formula & space group & system & method & remark & result & experiment \\
\hline
AlGa$_4$Sb$_2$As$_3$ & R3m & - & DFT-HSE06 & doubtful: it includes the strain energy of another functional's geometry & formation energy per atom -0.35 eV per atom & - \\
Ti$_6$GeSi & P$\bar{6}$m2 & - & PET-OMat-S (machine-learned potential) & - & formation energy per atom -0.44 eV per atom & - \\
PtMnCl$_6$ & R$\bar{3}$ & - & DFT-HSE06 & doubtful: two programs disagree under PBEsol & theoretical E$_{gap}$ 2.77 eV & - \\
CuBeSb & R$\bar{3}$m & - & PET-OMAD-S (machine-learned potential) & without LO-TO splitting & highest-frequency Γ mode without LO–TO splitting 465 cm^-1 & - \\
B$_2$Al$_4$P$_5$As & P3m1 & - & DFT-PBEsol & - & m$_h$* (harmonic average over directions) 0.364 m_0; G$_H$ 53.49 GPa; isotropic Young's modulus in the Voigt–Reuss–Hill (VRH) scheme 135.1 GPa; C$_{11}$ 159.9 GPa; C$_{12}$ 52.60 GPa & - \\
Ga$_2$In$_2$BAs$_5$ & I$\bar{4}$m2 & - & DFT-PBEsol & without LO-TO splitting & highest-frequency Γ mode without LO–TO splitting 515 cm^-1 & - \\
LaCo2Al & R-3m & - & HSE12s & - & theoretical E$_{gap}$ 0.00 eV & - \\
PtMoZr$_2$ & Fm$\bar{3}$m & - & DFT-PBEsol & - & electronic DOS in a window of about ±0.2 eV centered on the Fermi energy 0.435 states/eV per atom; average band velocity magnitude at E$_F$ 4.398 10⁵ m/s; G$_H$ 75.98 GPa; isotropic Young's modulus in the Voigt–Reuss–Hill (VRH) scheme 200.2 GPa; C$_{11}$ 290.8 GPa; C$_{12}$ 128.3 GPa & - \\
NdNi4Ag & F-43m & - & PBEsol+DMFT & 4f levels left out & theoretical E$_{gap}$ 0.00 eV & - \\
zincblende beryllium selenide & F$\bar{4}$3m & (001) biaxial strain, ε = +0.5% & DFT (LDA) & without LO-TO splitting & highest-frequency Γ mode without LO–TO splitting 518 cm^-1 & BeSe (F-43m): highest zone-centre phonon = 501 cm⁻¹ (film, Raman scattering) \\
CdMgAt$_4$ & I4$_1$/a & - & rMGGAC & doubtful & m$_h$* (harmonic average over directions) 1.387 m_0 & - \\
AgCuSr$_2$F$_8$ & Fmmm & - & DFT-PBEsol & - & Debye temperature (elastic) 316.1 K & - \\
La$_5$SbP$_4$ & Immm & - & DFT-PBEsol & - & cell volume per atom 28.0 Å³ per atom & - \\
Ni$_2$Si (dinickel silicide) & P$\bar{6}$2m & - & DFT (LDA) & - & theoretical E$_{gap}$ 0.00 eV & Ni2Si (Pnma): band gap = 0 eV (metallic, no gap) \\
Ag3As11 & Cm & -1% biaxial strain in the (001) plane & DFT-r2SCAN & - & theoretical E$_{gap}$ 0.47 eV & - \\
NbVN & P31m & - & DFT-PBEsol & - & ρ(300 K) 32.2 micro-ohm cm & - \\
IrRuY & Imma & (001) biaxial strain, ε$_∥$ = +3%, ε$_⊥$ = 0 & DFT-HSE06 & - & electronic DOS in a window of about ±0.2 eV centered on the Fermi energy 0.701 states/eV per atom; ΔE vs. the undeformed cell 39.26 meV per atom; mean biaxial stress (tension positive) 11.14 GPa & - \\
SnSi$_9$ & R3m & - & DFT-r2SCAN & - & formation energy per atom 0.07 eV per atom & - \\
TlLi$_2$AsI$_6$ & R$\bar{3}$ & - & evGW0@r²SCAN & - & theoretical smallest direct gap 3.284 eV & - \\
Zn2TiSnO6 & R3 & - & DFT-r2SCAN & - & a 5.192 Å; lattice constant c 13.98 Å; ρ 6.005 g/cc; average nearest-neighbour interatomic distance 1.959 Å; mean bond length at the Zn site for 3-fold coordination 2.029 Å & - \\
Ca$_3$SeTe$_2$ & Immm & - & DFT-PBEsol & - & softest optical mode frequency at q = 0 (negative if unstable) 71.78 cm^-1; orientationally averaged electronic relative permittivity ε$_r$,∞ 6.570; long-wavelength index of refraction (isotropic average) 2.563 & - \\
GaZn$_2$Y$_3$ & P$\bar{3}$m1 & - & DFT-PBEsol & - & cell volume per atom 21.9 Å³ per atom & - \\
Mg$_2$BaAs$_2$ & I4/mmm & - & DFT-PBEsol & - & cell volume per atom 25.1 Å³ per atom & - \\
CuRhScSi$_2$ & F222 & - & DFT-HSE06 & - & cell volume per atom 14.9 Å³ per atom & - \\